Simulation summary

Formula	Space group	System	measured	Method	Remark	Result
monoclinic AgZrPO$_5$	C2/c	germanium dopant on a phosphorus site, 1 in 4	-	r2SCAN meta-GGA	-	substitution energy 3.9 eV
hexagonal InVSe$_2$	P-6m2	cadmium dopant on an indium site, 1 in 9	-	DFT (PBEsol)	-	substitution energy 0.1 eV
Zn2SSe	Cm	Cl substituting for S (site 1 of 3), 1 in 9	-	vdW-DF2	doubtful: it includes the strain energy of another functional's geometry	substitution energy 0.7 eV
CsLaTe2	R-3m	neutral La vacancy, 28-atom cell	-	DFT (PBEsol)	doubtful: the moment doesn't fit the electron count, so bands are partly filled on this k-mesh	theoretical widest gap near the Fermi level 1.573 eV; theoretical gap between filled and empty levels 0.000 eV
orthorhombic CuSiO$_3$	Pmma	arsenic dopant on an oxygen site (2-fold site), 1 in 24	-	DFT (PBEsol)	not the ground state	net spin moment of the cell 9 μB; largest spin moment on one atom 0.761 μB
grattarolaite (Fe3PO7)	R3m	F substituting for O (3-fold site), 14.3% F	-	HSE06 hybrid DFT	not the ground state	net spin moment of the cell 14 μB; largest spin moment on one atom 3.771 μB
tetragonal AgCu$_6$	I4/mmm	indium dopant on a silver site, 1 in 5	-	DFT (PBEsol)	-	substitution energy -0.1 eV
(110)-oriented tetragonal Ti$_3$Cu$_2$Ga surface	P4/mmm	3.9 Å film	-	r2SCAN meta-GGA	-	theoretical band gap 0.0 eV
tetragonal YRu$_2$Zn$_2$C	P4/mmm	neutral hydrogen at an interstitial site, 24-atom cell, from the pure elements	-	r²SCAN+D3(BJ)-ATM+SOC	-	formation energy 0.0 eV
Be4Si4SbNAs6	P1	-	-	GW (G0W0@r²SCAN)	-	onset of strong absorption (10 per μm) 3.003 eV; reflectance at 589 nm 30.40 %; refractive index at 589 nm 3.454; extinction coefficient at 589 nm 0.117; refractive index at 193 nm 2.084; extinction coefficient at 193 nm 2.881
monoclinic Rb$_3$BAs$_2$	C2/c	-	a = 9.772, b = 9.443, c = 9.649 Å (on the paper's own axes), density 3.334 g/cm³ (monoclinic, single crystal, X-ray density)	HSE06 hybrid DFT	-	lattice constant a 9.879 Å; lattice constant b 9.520 Å; lattice constant c 9.628 Å; density 3.268 g/cm³; mean distance to the nearest neighbour 2.604 Å; β of the conventional cell 110.6 °
tetragonal LaAuN	P4/nmm	-	-	DFT (PBEsol)	-	density of states within about 0.2 eV of the Fermi level 0.326 states/eV per atom
SrPb2Te3	C2/m	-	-	GLLB-SC	-	theoretical band gap 2.2 eV
tetragonal LiCd$_2$InTe$_4$	I-42m	tin dopant on an indium site, 1 in 4	-	HSE06 hybrid DFT	doubtful	net spin moment of the cell 0.500 μB; largest spin moment on one atom 0.082 μB
hexagonal VWRu$_6$	P-6m2	-	-	r²SCAN+SOC	-	density of states within about 0.4 eV of the Fermi level 1.126 states/eV per atom
monoclinic V$_3$Se$_4$	C2/m	-	-	MS-PBEl	-	net magnetic moment 0.6 μB/atom
Ta2V3Ni	R-3m	-	-	DFT-LDA	-	density of states within about 0.4 eV of the Fermi level 1.136 states/eV per atom
(010)-oriented monoclinic Sc$_2$S$_3$ surface	C2/c	5.4 Å film	-	N12	-	ionization energy 5.5 eV
Rh2Co3Ni	P3m1	(11-20) surface, 5.1 Å film	-	SevenNet-0 (machine-learned potential)	-	surface energy 2.1 J/m2
cubic Ba$_2$CdPoO$_6$	Fm-3m	iodine dopant on a polonium site, 1 in 4	-	PET-MAD-S 1.6 (machine-learned potential)	-	substitution energy 0.6 eV
monoclinic HfW$_2$TiSi$_4$	Pm	aluminum dopant on a silicon site (site 1 of 4), 1 in 16	-	HSE06 hybrid DFT	-	density of states within about 0.4 eV of the Fermi level 0.329 states/eV per atom
chalcopyrite AgAlTe$_2$	-	iridium dopant on a silver site, 1 in 10	-	r2SCAN meta-GGA	-	substitution energy 2.6 eV
IrRh4	-	(110) film, about 8 Å thick ({210} on the underlying cubic axes), with Cu for the outermost Rh	-	HSE06 hybrid DFT	-	work function 4.7 eV
orthorhombic GaAlPAs	Pmm2	neutral antisite gallium on the arsenic sublattice, 32-atom cell, from the pure elements	-	DFT-LDA	doubtful: it includes the strain energy of another functional's geometry	formation energy 2.7 eV